Computed values

- YPd5Al4 (space group P4/mmm): DFT-HSE06 average volume per atom 15 Å3/atom
- In3AgAu3Pd2 (space group P-62m), at 10 gigapascals: DFT-r2SCAN average volume per atom 17 Å3/atom
- ZnLu2Ge2 (space group Immm): HSE12s+SOC average volume per atom 20 Å3/atom
- Cu2OCl2 (space group Fddd): DFT-r2SCAN average volume per atom 18 Å3/atom; vs observed: volume = 17.38 Å³/atom (diffraction)
- AuLaTe2 (space group Pc): optPBE-vdW average volume per atom 38 Å3/atom
- Al8Ti3Ta (space group Cm): DFT-r2SCAN average volume per atom 16 Å3/atom
- Sb2TeO6 (space group Aea2): DFT-r2SCAN average volume per atom 14 Å3/atom
- Pd4Ti3Si4 (space group Immm): DFT-r2SCAN average volume per atom 15 Å3/atom
- Cs2SiH6 (space group Fm-3m), uniaxially strained by -2% along [001]: DFT-r2SCAN average volume per atom 17 Å3/atom
- Ag5Ge (space group C2/m): DFT-PBEsol average volume per atom 17 Å3/atom
- WMo6 (space group I4/mmm): DFT-r2SCAN average volume per atom 16 Å3/atom
- C26H16O2 (space group P21/c), under biaxial strain of +1% in the (010) plane: HSE06+D3(BJ) (remark: doubtful: the cell isn't fully relaxed) average volume per atom 10 Å3/atom; vs observed: unstrained C26H16O2 (P21/c): volume = 10.26 Å³/atom (296 K, diffraction)
- Nb6MoCo5 (space group Immm): SevenNet-0 (machine-learned potential) average volume per atom 15 Å3/atom
- SiGe3N4O2 (space group P1), +1.5% biaxial strain in the (001) plane: SevenNet-0 (machine-learned potential) average volume per atom 14 Å3/atom
- C14H4S12 (space group P-1): rVV10 average volume per atom 15 Å3/atom; vs observed: volume = 15.67 Å³/atom (292 K, diffraction)
- Ag: SevenNet-l3i5 (machine-learned potential) average volume per atom 18 Å3/atom; vs observed: volume = 17.05 Å³/atom (293 K, diffraction)